Compound  Symmetry  Case  lab value  Functional  Remark  Result
C2INO  P-1, No. 2  -  -  rVV10  -  formation energy from the elements -0.05 eV per atom
ordered Ta1.5Nb0.5MoC3  P3m1, No. 156  -  -  DFT (PBEsol)  -  bulk modulus K 344 GPa
GaAl2Zr  I4/mmm, No. 139  -  -  WC  -  calculated band-gap energy 0.00 eV
AgAu2CuCs4  Pmm2, No. 25  -  -  DFT (PBEsol)  -  bulk modulus K 13 GPa
Cd3Hg2S4Te  Imm2  at 1 GPa  -  DFT (PBEsol)  without LO-TO splitting  ω_max(Γ) 277 1/cm
BaLiSb  P6_3/mmc, No. 194  -  -  PET-OMat-S (machine-learned potential)  -  formation energy from the elements -0.94 eV per atom
GeS2  Fdd2, No. 43  -  -  B3LYP  -  calculated minimum direct band gap 4.016 eV
ZnS  P3m1  -2% biaxial strain in the (11-20) plane  -  DFT (PBEsol)  -  E_strain 6.791 meV/atom; half-trace of the in-plane stress tensor (compression negative) -2.816 GPa
ordered Hf0.5Zr0.5GeO4  I-4m2, No. 119  (100) in-plane biaxial strain of +3%, no out-of-plane cell relaxation  -  DFT (r2SCAN)  -  static relative permittivity 18.3
SnCu2Te3  Imm2, No. 44  3 GPa  -  hybrid DFT (HSE06)  doubtful  calculated minimum direct band gap 0.412 eV
ordered Ga0.75Al0.25As  Pm, No. 6  -  Ga0.75Al0.25As (alloy, F-43m): band gap 1.81 eV (film, 300 K, direct, reflectivity)  DFT (r2SCAN)  -  calculated band-gap energy 1.12 eV
InZnHf  P6_3/mmc, No. 194  -  -  WC  -  electronic density of states near the Fermi level (within about 0.2 eV) 0.377 states/eV per atom
AlB2-type ZrB2  -  (10-10)-plane biaxial strain: -0.5%  -  SCAN  -  electronic density of states near the Fermi level (within about 0.2 eV) 0.098 states/eV per atom; E_strain 0.970 meV/atom; half-trace of the in-plane stress tensor (compression negative) -3.137 GPa
Ag4NaBr5  I4/mmm, No. 139  -  -  PET-OMat-S (machine-learned potential)  -  frequency of the lowest Γ-point optical mode (negative values denote imaginary frequencies) 21.87 1/cm
CuFr5O2Po  P4/mmm, No. 123  +0.5% strain applied along the [110] axis  -  v2-sregTM  doubtful: the gap is so narrow that the bands may be crossed or inverted  calculated minimum direct band gap 0.072 eV
AlRhZrSr  F-43m, No. 216  -  -  PET-OMat-S (machine-learned potential)  -  aggregate compressional wave velocity VP 4.037 km/s; shear sound speed (polycrystalline) 1.448 km/s; Debye temperature from elastic wave velocities 180.4 K
CdAs2  I4_122, No. 98  (110)-plane biaxial strain: -3%  unstrained CdAs2 (tetragonal, I4122): band gap 1.0 eV  DFT (PBEsol)  -  calculated band-gap energy 0.34 eV
TiN  P63/mmc  -  TiN (Fm-3m): volume 9.51 Å³/atom (diffraction)  DFT (PBEsol)  -  V/N 9.6 A^3/atom
AlRuSc2  P4/mmm, No. 123  1.5 GPa  -  hybrid DFT (HSE06)  -  V/N 17.6 A^3/atom
ordered Cs0.2K0.4Rb0.4F  C2/m, No. 12  -  -  r²SCAN50+SOC  -  calculated band-gap energy 11.21 eV
CoZrAs  F-43m, No. 216  -  -  DFT (PBEsol)  without LO-TO splitting  ω_max(Γ) 258 1/cm
Au2YGe2  I4/mmm, No. 139  6 GPa  -  DFT-LDA  -  calculated band-gap energy 0.00 eV
InAl3N2As2  P3m1  -  -  DFT (r2SCAN)  -  formation energy from the elements -0.50 eV per atom
Li5AuCu4  Cmmm  -  -  DFT (r2SCAN)  -  electronic density of states near the Fermi level (within about 0.2 eV) 0.286 states/eV per atom